Simulation summary

With PBE+rVV10L, we obtain for V2TiHfO8 in Imm2 a net magnetic moment μ of 0.2 μB/atom.
With DFT (r2SCAN), we obtain for tetragonal lanthanum oxyfluoride in P4/nmm an average volume per atom of 16 A^3/atom. Experiment gives LaOF (P4/nmm) a volume of 16.32 Å³/atom (diffraction).
With DFT (r2SCAN), we obtain for FeCo2K5O6 in I-42d a net magnetic moment μ of 0.1 μB/atom.
Calculations on TiGeSi2N4O2 in P1 (+1% uniaxial strain along [010]) with DFT (PBE) yield a calculated VBM–CBM gap of 2.6 eV.
Calculations on anatase-type ZrO2 in I41/amd with HSE06@PBE yield a calculated VBM–CBM gap of 5.9 eV. In the lab, ZrO2 (phase not stated) shows a band gap of 5.8 eV (gate oxide).
With HSE06@PBE, we obtain for NaBr2Cl in P4/mmm a calculated E_g^dir of 2.437 eV.
Calculations on Heusler InNi2Mn (on the lattice of MnCu2In) with PW91 yield a net magnetic moment μ of 1.1 μB/atom. Experiment gives unstrained InNi2Mn (Fm-3m) a saturation moment per atom of 1.1 μB.
Calculations on GeSnO4 in Cmmm with DFT (PBE) yield a transverse sound velocity v_t of the polycrystalline aggregate of 4.005 km s⁻¹ and a θ_D from elastic constants of 595.3 K.
Calculations on a free-standing 2D crystal of bismuth telluroiodide (BiTeI) (+0.75% biaxial strain in its plane) with DFT (r2SCAN) yield a ΔE vs. the undeformed cell of 0.541 meV atom⁻¹ and an average in-plane stress σ_2D (+ tensile, − compressive) of 0.281 N/m.
With LAK, we obtain for RuNb3CN2 in I4mm (at 6 GPa) a density of states within about 0.2 eV of the Fermi energy of 0.505 states/eV per atom.
With DFT (PBEsol), we obtain for Mo2AlAgO8 in P2/c a formation energy per atom of -2.0 eV atom⁻¹.
With DFT (r2SCAN), we obtain for Mg8S5Se3 in P3m1 a lowest Γ-point phonon frequency excluding acoustic modes (imaginary reported as negative) of 29.30 cm^-1, an average high-frequency dielectric constant of 3.953, a directionally averaged long-wavelength refractive index of 1.988 and an optical birefringence (extraordinary minus ordinary) of 0.003.